First-principles data

- ordered Mg₀.₅Zn₀.₅O in #65, starting from Cmmm polymorph 1: HSE06@PBE calculated band gap 3.87 eV [experiment: Mg0.5Zn0.5O (alloy, P63mc): band gap = 4.5 eV (film)]
- TiTaGe₂ in #25, ε_biax = -2% in the (100) plane: PBE calculated band gap 0.00 eV
- Zr2SnGeO8 in I-42m: PBEsol+U calculated band gap 2.21 eV
- Sr₂In₂AlPb in #156, uniaxially strained by +3.6% along [1-100]: PBE calculated band gap 0.00 eV
- Co₂PtNiSi₄ in #6: WC calculated band gap 0.00 eV
- ordered AlSb₀.₅As₀.₅ in #115: PBE0 calculated band gap 1.97 eV
- 2H-tin disulfide, +1% biaxial strain parallel to (0001), zero out-of-plane strain: LDA (VWN) calculated band gap 0.95 eV [experiment: unstrained SnS2 (hexagonal, P-3m1): band gap = 2.3 eV]
- Ba₂LaNbO₆ in #12, ε_biax = -0.8% in the (010) plane: PBEsol calculated band gap 3.11 eV